{"compound": "Y3FePd2Al3", "space_group": "P-62m", "method": "r2SCAN", "volume [A^3/atom]": 19.6}
{"compound": "RbMoAs", "space_group": "P63/m", "method": "r2SCAN", "magnetization M [μB per atom]": 0.00}
{"compound": "SrLu2O4", "space_group": "Cmcm", "method": "r2SCANh", "magnetization M [μB per atom]": 0.00}
{"compound": "KCdP", "space_group": "P63/mmc", "system": "element: K", "method": "r2SCAN, harmonic", "single-axis r.m.s. atomic displacement √⟨u²⟩ of K at T = 298 K (r2SCAN meta-GGA) [Å]": 0.144}
{"compound": "Tl3SbSe3", "space_group": "R3m", "method": "r2SCAN+rVV10", "ΔEf [eV atom⁻¹]": -0.36}
{"compound": "Ra2LuNbO6", "space_group": "Fm-3m", "method": "r2SCAN", "ρ [g/cm³]": 8.92, "ΔE vs. competing phases [meV atom⁻¹]": -83, "cohesion energy [eV atom⁻¹]": 6.41}
{"compound": "Cu2Hg(CN)4", "space_group": "P1", "method": "r2SCAN+rVV10", "ρ [g/cm³]": 4.18, "cohesion energy [eV atom⁻¹]": 4.88}
{"compound": "Ba(OH)2·H2O", "space_group": "Cm", "method": "r2SCAN+rVV10", "volume [A^3/atom]": 10.0}
{"compound": "Tl3AlTe3", "space_group": "P-1", "method": "r2SCAN", "ρ [g/cm³]": 6.87, "ΔE vs. competing phases [meV atom⁻¹]": 16, "cohesion energy [eV atom⁻¹]": 2.84}
{"compound": "YAcOs4P4", "space_group": "P4/mmm", "method": "r2SCAN", "ΔEf [eV atom⁻¹]": -0.85}
{"compound": "LaOF", "space_group": "F-43m", "method": "r2SCAN", "volume [A^3/atom]": 14.8, "expt.": "LaOF (R-3m): volume = 15.96 Å³/atom (diffraction)"}
{"compound": "TaReTe", "space_group": "P4/nmm", "system": "treated as non-magnetic", "method": "PBE", "volume [A^3/atom]": 22.9}